DFT results

Compound & Symmetry & System & Theory & Remark & Result & expt. \\
\hline
Zn5SSe2Te2 & R3m & (11-20) surface, 4.1 Å film & AM05 & - & E$_{vac}$ − E$_{VBM}$ 5.55 eV & - \\
yttrium tribromide & C2/m & free-standing 2D crystal, 1 monolayer & PBE+D3(BJ) & - & mean distance to the closest neighbouring atom 2.797 angstrom; thickness d from the bottommost to the topmost atom 3.209 angstrom; length of lattice vector a 7.064 angstrom & - \\
TiNbCN & R3m & (11-20) surface, 4.6 Å film & DFT (PBE) & doubtful: it includes the strain energy of another functional's geometry & surface energy γ 2.98 J/m² & - \\
GaAlNb$_6$ & Pm$\bar{3}$ & zinc substitutional on gallium (Zn$_{Ga}$), sublattice concentration 1/4 & r2SCAN meta-GGA & - & length of lattice vector a 5.165 angstrom; average distance from the dopant site to its 12 nearest neighbors 2.898 angstrom; relative variation of the volume per atom -0.060 % & - \\
Al$_2$PAs & P3m1 & carbon substitutional on phosphorus (C$_{P}$) (site 1 of 3), sublattice concentration 1/12 & DFT (PBE) & - & calculated largest spacing between adjacent energy levels near the Fermi level 1.219 eV; calculated E$_{gap}$ (HOMO-LUMO) 0.000 eV & - \\
Mo$_4$W & Fmmm & (010)-oriented surface, 6.7 Å thick layer & DFT (PBEsol) & - & surface energy γ 3.25 J/m² & - \\
PdTa$_2$S$_6$ & C2/m & free-standing 2D crystal, 2-layer-thick film & PBE+D3(BJ) & - & energy of cleavage 0.54 J/m² & - \\
SnHfSr$_2$O$_6$ & I4/m & (100)-oriented surface, 5.8 Å thick layer & HSE06 hybrid DFT & - & conduction band minimum below the vacuum level 2.05 eV & - \\
CdZnTe2 & P1 & Sb substituting for Zn (site 2 of 2), 1 in 8 & DFT (PBEsol) & - & total spin moment m$_s$ of the cell 1 μB; largest local magnetic moment (spin contribution) 0.271 μB & - \\
ZnMgO$_2$ & R3m & nickel substitutional on zinc (Ni$_{Zn}$), sublattice concentration 1/7 & DFT (PBE) & - & calculated largest spacing between adjacent energy levels near the Fermi level 0.608 eV & Mg0.5Zn0.5O (alloy): band gap 4.5 eV (film, metastable solid solution) \\
AlGa$_3$As$_4$ & Cm & - & DFT (PBE) & - & separation of the closest pair of atoms 2.481 angstrom & - \\
MnRbSb & P4/nmm & (001) biaxial strain ε$_∥$ = -1.5%, ordered-cell indexing & BLYP & - & largest local magnetic moment (spin contribution) 3.780 μB & unstrained MnRbSb (P4/nmm): ordered moment 4.22 μB (for Mn, at 9.9 K, by neutron diffraction) \\
ZrHf$_5$N$_6$ & C2/m & (100)-oriented surface, 14.5 Å thick layer & DFT (PBEsol) & doubtful: it includes the strain energy of another functional's geometry & surface energy γ 3.18 J/m² & - \\
Bi$_3$SbS$_3$Te$_3$ & - & neutral missing sulfur atom (v$_{S}$) (next to 5 Bi and 1 Sb) in a sheet, 20 atoms/cell & RPBE & doubtful & conduction band minimum below the vacuum level 4.35 eV & - \\
RhPt & R-3m & - & DFT (PBE) & - & average DOS within approximately ±0.4 eV of the Fermi level 1.663 states/eV per atom & - \\
CuAl₂SiN₄ & P6̄m2 & neutral Al-on-Cu antisite defect (Al_Cu), 32-atom cell, from the pure elements & PET-MAD-S 1.6 (machine-learned potential) & - & energy of formation -5.18 eV & - \\
TaHf$_6$C$_7$ & C2/m & boron substitutional on carbon (B$_{C}$) (site 3 of 4), x_B = 14.3% & DFT (PBEsol) & - & average DOS within approximately ±0.4 eV of the Fermi level 0.178 states/eV per atom & - \\
Ga$_5$P$_2$As$_2$Sb & Cm & neutral antisite antimony on the arsenic sublattice (Sb$_{As}$) (site 1 of 2), 30 atoms/cell & DFT (PBEsol) & - & average outward displacement of the defect's nearest neighbors 0.132 angstrom; greatest distance moved by any host atom 0.184 angstrom & - \\
CuIr & P4/mmm & (110)-oriented surface, 11.3 Å thick layer & DFT (PBE) & - & vacuum work function 5.22 eV & - \\
KSnAs & P63mc & (10-10) surface, 3.6 Å film & DFT (PBEsol) & - & conduction band minimum below the vacuum level 3.70 eV & - \\
AlFe$_2$B$_2$ MAB phase & - & (100)-oriented surface, 4.3 Å thick layer & DFT (PBEsol) & - & surface energy γ 3.30 J/m² & - \\
AlB$_3$N$_2$P$_2$ & Cm & (010)-oriented surface, 7.6 Å thick layer & rSCAN & - & conduction band minimum below the vacuum level 4.01 eV & - \\
Co$_3$Ta$_3$Ge$_2$Si & P$\bar{6}$2m & - & DFT (PBE) & doubtful: it includes the strain energy of another functional's geometry & enthalpy of formation -0.37 eV per atom & - \\
CuPt-ordered In2PAs & R3m & (11-20) surface, 4.2 Å film & HSE06 hybrid DFT & - & E$_{vac}$ − E$_{VBM}$ 5.61 eV & - \\